[GFN1-xTB (tight binding)] Mo2W2S4Se3Te (Pm), 2 + 2 superlattice (remark: doubtful: it relaxed to a cell whose proportions differ from the given one's by over 8%): cell volume per atom = 18.2 A^3/atom
[PBEsol] Ga2Al2SiCO2 (P3m1), 1 + 1 superlattice: cell volume per atom = 14.0 A^3/atom
[PBEsol] HfZrTi2O8 (C222, no. 21): cell volume per atom = 12.7 A^3/atom
[PBE+rVV10L] Cu4TiS4 (I-42m, no. 121): cell volume per atom = 17.3 A^3/atom
[PBE] Mo6AlIr (P-4m2, no. 115), 2 + 2 superlattice: cell volume per atom = 15.4 A^3/atom
[MACE-MPA-0+D3(BJ) (machine-learned potential)] WMoSe2Te2 (P3m1, no. 156): cell volume per atom = 22.3 A^3/atom
[PBEsol] Al3Ga3P4As2 (Cm, no. 8), 1 + 1 superlattice: cell volume per atom = 21.1 A^3/atom
[PBE+D3(BJ)] MoSSe (P63mc): cell volume per atom = 18.4 A^3/atom
[r²SCAN] Os (P63/mmc): cell volume per atom = 14.0 A^3/atom [expt.: volume = 13.98 Å³/atom (diffraction)]
[PBE+D3(BJ)] NbMoSe2S2 (Pm, no. 6), 2 + 2 superlattice: cell volume per atom = 18.8 A^3/atom
[PBE] LaYO3 (P3m1, no. 156): cell volume per atom = 15.2 A^3/atom
[LDA] VCr (Pm-3m), 1 + 1 superlattice: cell volume per atom = 11.6 A^3/atom
[r²SCAN] ThAg2 (P6/mmm): cell volume per atom = 22.9 A^3/atom [expt.: volume = 22.65 Å³/atom (diffraction)]
[PET-OMAD-S (machine-learned potential)] CsCl-type TaMo, 1 + 1 superlattice: cell volume per atom = 16.3 A^3/atom
[PBE+D3(BJ)] HfSn3Se4S4 (Cm, no. 8), 2 + 2 superlattice: cell volume per atom = 24.0 A^3/atom
[PET-OMAD-S (machine-learned potential)] Ag2Cu4SnAu (P3m1), 1 + 1 superlattice: cell volume per atom = 15.3 A^3/atom
[PET-MAD-S 1.6 (machine-learned potential)] InGaSbBi (P3m1), 3 + 3 superlattice: cell volume per atom = 33.6 A^3/atom
[r²SCAN] Pd4SnPbGe2 (Pm, no. 6), 1 + 1 superlattice: cell volume per atom = 18.3 A^3/atom
[PBEsol] CoMn (P-6m2): cell volume per atom = 10.1 A^3/atom
[PBE] ScInAlGaO6 (R3, no. 146), 1 + 1 superlattice: cell volume per atom = 10.8 A^3/atom
[PBEsol] SrCa (Pmmn, no. 59), 2 + 2 superlattice: cell volume per atom = 45.9 A^3/atom
[PBE] CuAgAl2Se4 (Pc, no. 7), 2 + 2 superlattice: cell volume per atom = 23.7 A^3/atom
[PET-OMat-S (machine-learned potential)] RuOs (P-3m1, no. 164), 2 + 2 superlattice: cell volume per atom = 14.1 A^3/atom
[PBEsol] CuAu-ordered AlGaN2 (P-4m2, no. 115), 1 + 1 superlattice: cell volume per atom = 10.9 A^3/atom